Simulation summary

Formula	Space group	System	measured	Functional	Remark	Result
trigonal Ni2Co	P-3m1, trigonal	+4.5% [1-100]/[0001] shear strain	-	DFT-r2SCAN	-	net magnetization 1.07 μB/atom
cubic AlAs	Pa-3, cubic	-	AlAs (zincblende, F-43m): bulk modulus 74 GPa	PET-OMat-S (machine-learned potential)	-	B0 64 GPa
orthorhombic Ti2ZrPb3O9	Pmm2, orthorhombic	biaxial ε∥ = -1%, (001) plane	-	DFT-PBEsol	-	mean atomic volume 13.4 A^3/atom
triclinic Ge2BiSbTe5	P1, triclinic	P1 ordering, 56% unlike pairs	-	DFT-PBEsol	-	formation energy from the elements -0.08 eV/atom
rhombohedral AlGaO3	R3c, rhombohedral	-	-	DFT-PBE	-	mean atomic volume 9.4 A^3/atom
tetragonal AgO4I	I-42m, tetragonal	biaxial ε∥ = +1%, (001) plane	-	PBE+D3(BJ)	-	min. optical phonon freq. at Γ (imag. as negative) 77.92 cm^-1
orthorhombic ordered InAs0.6Sb0.4	Imm2, orthorhombic	-	-	DFT-PBE	-	formation energy from the elements -0.18 eV/atom
trigonal ordered Sn0.75Si0.25S2	P-3m1, trigonal	using the Sn3SiSe8 cell parameters	-	PBE+D3(BJ)	-	directionally averaged hole effective mass (harmonic mean) 1.765 mₑ
MnFePd3Ni3	Pmm2	-	-	DFT-PBEsol	-	net magnetization 1.20 μB/atom
monoclinic ordered W0.5Mo0.5Se2	C2/m, monoclinic	-	-	PBE+D3(BJ)	-	directionally averaged hole effective mass (harmonic mean) 0.914 mₑ
tetragonal ScSi2TaO8	I-4m2, tetragonal	biaxial ε∥ = +1.5%, (110) plane	-	DFT-PBEsol	-	strain energy per atom 4.992 meV atom⁻¹; direction-averaged in-plane stress σip (positive for tension) 5.171 GPa
rhombohedral TiSi4C5	R3m, rhombohedral	-	-	PET-OMat-S (machine-learned potential)	-	formation energy from the elements -0.18 eV/atom
rhombohedral Zn3Cd2Mg2O7	R3m, rhombohedral	biaxial ε∥ = -1.2%, (0001) plane	-	BLYP+D3	-	strain energy per atom 2.277 meV atom⁻¹; direction-averaged in-plane stress σip (positive for tension) -2.081 GPa
tetragonal VHf2CN2	I4mm, tetragonal	-	-	DFT-PBEsol	not the ground state	formation energy from the elements -1.36 eV/atom
orthorhombic WHfO5	Pmm2, orthorhombic	-	-	DFT-r2SCAN	doubtful: it includes the strain energy of another functional's geometry	formation energy from the elements -2.79 eV/atom
trigonal GeBi4Te7	P-3m1, trigonal	biaxial ε∥ = -1%, (0001) plane	unstrained GeBi4Te7 (P-3m1): band gap 0.22 eV (0 K, intrinsic conductivity against temperature)	HSE06@PBE	-	calculated smallest direct gap 0.719 eV
tetragonal Ti2LaKO6	P4/mmm, tetragonal	biaxial ε∥ = -2.4%, (001) plane	-	DFT-PBEsol	-	strain energy per atom 15.88 meV atom⁻¹; direction-averaged in-plane stress σip (positive for tension) -9.000 GPa
NaFe5O8	R-3m	-	-	DFT-r2SCAN	-	highest spin magnetic moment among all atomic sites 4.030 μB
orthorhombic Ag2NiPd	Pmmm, orthorhombic	AFM, alternating (100) planes	-	DFT-PBE	-	highest spin magnetic moment among all atomic sites 0.002 μB; total energy relative to the FM-initialised calculation 4.02 meV per Ni atom
monoclinic Cs3BrI2	C2/m, monoclinic	-	-	PBE+D3(BJ)	without LO-TO splitting	ω_max(Γ) 74 cm^-1
tetragonal TaScBa2O6	P4/mmm, tetragonal	using the Ba2AlTaO6 cell parameters	-	DFT-PBE	-	min. optical phonon freq. at Γ (imag. as negative) 71.04 cm^-1
orthorhombic Ni3Pt4Fe3Mn2	Amm2, orthorhombic	-	-	DFT-PBE	-	mean atomic volume 13.4 A^3/atom
ZrSiC2	R3m	+1.6% uniaxial strain along [0001]	-	DFT-PBE	-	mean atomic volume 13.5 A^3/atom
hexagonal Pt6GeSi2	P-62m, hexagonal	biaxial ε∥ = +2%, (0001) plane	-	PW91	-	density of states within about 0.2 eV of the Fermi energy 0.205 states/eV per atom
trigonal Sn3Cu2Ni6Pd	P-3m1, trigonal	-	-	DFT-PBEsol	-	density of states within about 0.4 eV of the Fermi energy 0.564 states/eV per atom
zinc-blende AlP	-	uniaxial strain ε = +1.6% along [110]	-	GFN1-xTB (tight binding)	-	strain energy per atom 1.616 meV atom⁻¹; uniaxial stress (tension positive) 1.485 GPa
trigonal Al2BN3	P3m1, trigonal	-	-	WC	doubtful	electron effective mass m* 0.56 mₑ
SnCs2I6 double perovskite	-	uniaxial strain ε = -1% along [001]	-	PET-OMAD-S (machine-learned potential)	-	min. optical phonon freq. at Γ (imag. as negative) 12.90 cm^-1
spinel Rh2CoO4	-	pressurized to 4 GPa	-	DFT-PBE	-	mean atomic volume 11.0 A^3/atom
cubic PdAgLi2	Fm-3m, cubic	-	-	DFT (LDA)	-	Poisson's ratio (Voigt–Reuss–Hill average) 0.377
hexagonal GaAuTe2	P-6m2, hexagonal	-	-	DFT-r2SCAN	doubtful: it includes the strain energy of another functional's geometry	formation energy from the elements 0.05 eV/atom
rhombohedral Sn3Pb4S5Se2	R3m, rhombohedral	biaxial ε∥ = -1%, (0001) plane	-	DFT-PBE	-	out-of-plane strain normal to (0001) 0.993 %